DFT results

rhombohedral ScAlO₃ [R32], at 2 GPa / revPBE / volume: 10 Å3/atom [lab value: ScAlO3 (Pnma) at ambient pressure: volume 9.30 Å³/atom (283 K, diffraction)]
orthorhombic SnGeO₄ [Cmmm], at 7.5 GPa / r²SCAN+rVV10 / lowest zone-centre optic mode frequency (negative when imaginary): 97.43 cm^-1
cubic ScAuSn [F-43m], on the lattice of LuAuSn / PET-OMAD-S (machine-learned potential) / Hill shear modulus: 35.80 GPa / Young's modulus (Voigt–Reuss–Hill average): 91.27 GPa / elastic stiffness c11: 99.36 GPa / elastic stiffness c12: 51.62 GPa / elastic stiffness c44: 46.97 GPa / Hill-averaged Poisson ratio: 0.275
rhombohedral WMoN [R3m], at 6 GPa / DFT-PBEsol / cell parameter a: 2.859 Å / lattice parameter c: 14.84 Å / theoretical density: 13.94 g/cm3 / average distance from each atom to its closest neighbor: 2.130 Å / shortest Mo–neighbor distance in the first coordination shell: 2.129 Å / first-shell Mo bond distance (max.): 2.129 Å